vacancy-ordered double perovskite cesium hexachlorostannate was studied in PBE, where its V/N equals 34.5 Å3/atom. As measured, Cs2SnCl6 (Fm-3m) has a volume of 30.77 Å³/atom (diffraction).
Tl2PbSb2O5 [Cm] (no spin) was studied in vdW-DF-cx, where its V/N equals 20.0 Å3/atom.